Calculated properties

Stillinger-Weber (force field) gives ordered Hg0.5Zn0.5S (space group #156) ((0001) plane strained biaxially by -2.4%) (remark: without LO-TO splitting) a highest Γ-point phonon frequency of 456 cm-1. MACE-MPA-0 (machine-learned potential) predicts that MgO3Ta (space group #221) (remark: without LO-TO splitting) has a highest Γ-point phonon frequency of 605 cm-1. r2SCAN predicts that a two-dimensional crystal of SSeW (remark: without LO-TO splitting) has a highest Γ-point phonon frequency of 419 cm-1. PET-OMat-S+D3(BJ) (machine-learned potential) predicts that OSn (space group #31) (+1% strain applied along the [001] axis) (remark: without LO-TO splitting) has a highest Γ-point phonon frequency of 467 cm-1. rev-vdW-DF2 gives GaN (space group #42) (remark: without LO-TO splitting) a highest Γ-point phonon frequency of 714 cm-1. As measured, GaN (F-43m) has a highest zone-centre phonon of 552 cm⁻¹. PBE predicts that a sheet of VS2 (remark: without LO-TO splitting) has a highest Γ-point phonon frequency of 423 cm-1. MACE-MPA-0 (machine-learned potential) gives Al3C6Ti4 (space group #194) (remark: without LO-TO splitting) a highest Γ-point phonon frequency of 900 cm-1. LDA predicts that BePbAs2 (space group R3m) (remark: doubtful; without LO-TO splitting) has a highest Γ-point phonon frequency of 475 cm-1. PBEsol predicts that MgO3Ti (space group #148) (lattice fixed to that of MgSnO3) (remark: without LO-TO splitting) has a highest Γ-point phonon frequency of 634 cm-1. When unstrained MgO3Ti (R-3) is measured, the highest zone-centre phonon is 714 cm⁻¹ (powder, 293 K, Raman spectroscopy). PBEsol gives wurtzite HgTe (remark: without LO-TO splitting) a highest Γ-point phonon frequency of 136 cm-1. Experimentally, HgTe (zinc blende, F-43m) has a highest zone-centre phonon of 116 cm⁻¹ (film, 1.5 K, resonant Raman scattering). PET-OMat-S (machine-learned potential) gives CoO6Sr2Te (space group #87) (remark: without LO-TO splitting) a highest Γ-point phonon frequency of 676 cm-1. As measured, CoO6Sr2Te (P21/c) has a highest zone-centre phonon of 753 cm⁻¹ (powder, 295 K, unpolarised Raman scattering). optB88-vdW gives Al2BInP4 (space group #156) (remark: without LO-TO splitting) a highest Γ-point phonon frequency of 664 cm-1. PET-OMat-S (machine-learned potential) gives ordered PbS0.25Se0.75 (space group #123) (-3% strain applied along the [001] axis) (remark: without LO-TO splitting) a highest Γ-point phonon frequency of 200 cm-1. PET-OMat-S (machine-learned potential) predicts that Ta2Mo3Co3 (space group Amm2) (remark: without LO-TO splitting) has a highest Γ-point phonon frequency of 246 cm-1. rigid-ion Morse (force field) predicts that ordered Mg0.5Zn0.5O (space group #123) (+1% strain applied along the [100] axis) (remark: without LO-TO splitting) has a highest Γ-point phonon frequency of 661 cm-1. EAM (force field) gives Fe2CoNi (space group Fm-3m) (remark: without LO-TO splitting) a highest Γ-point phonon frequency of 278 cm-1.